compound, space group, case, theory, remark, result, observed
Sr₂CuO₄, "I4/mmm, #139", -, r2SCAN+rVV10, with most of the surface rearranged, degree of elongation of the equilibrium particle shape 1; Wulff shape flatness 1.35; surface area fraction of the dominant form on the equilibrium crystal shape 50 %; area-averaged γ of the equilibrium crystal shape (ECS) 1.03 J/m²; energy of formation of a 5 nm nanocrystal -1.984 eV/atom; sphericity (Wulff construction) 0.91, -
Gd₂ZrO₅, "Pnma, #62", -, r²SCAN, -, formation energy -3.69 eV/atom, -
BaCu2Te2, Pnma, -, r²SCAN, another defect is cheaper, E_form of the lowest-energy stoichiometric antisite pair 3.42 eV, -
Na₁₅Pb₄, "I4̄3d, #220", -, r²SCAN, the magnetic order is undecided, magnetic moment per atom 0.04 μB per atom, -
AgZn₂GaO₄, "I4̄2m, #121", -, DD-RSH-CAM with spin-orbit coupling, -, theoretical DD-RSH-CAM Eg(min. direct) − Eg(fundamental) 0.30 eV, -
Ta₂Co, "I4/mcm, #140", -, r²SCAN, -, volume per atom 15.3 Å^3/atom, volume = 15.49 Å³/atom (diffraction)
lead selenohypodiphosphate, "P2₁/c, #14", -, HSE, -, theoretical smallest valence-to-conduction band separation at the same k-point 2.42 eV, -
VNi2Ir, P4/mmm, "(111) surface, no spin", GGA-PBEsol, -, E_surf 2.49 J/m², -
Al₂CS, "P3̄m1, #164", -, r2SCAN+rVV10, -, magnetic moment per atom 0.00 μB per atom, -
Sr₄Sb₂Te(100), "I4̄2d, #122", -, r²SCAN, may be polar, E_surf 0.74 J/m², -
Ta₄N₅(001), "I4/m, #87", -, r²SCAN, -, electron work function 2.92 eV, -
TiNbTc₂, "Fm3̄m, #225", -, r2SCAN+rVV10, -, formation energy -0.52 eV/atom, -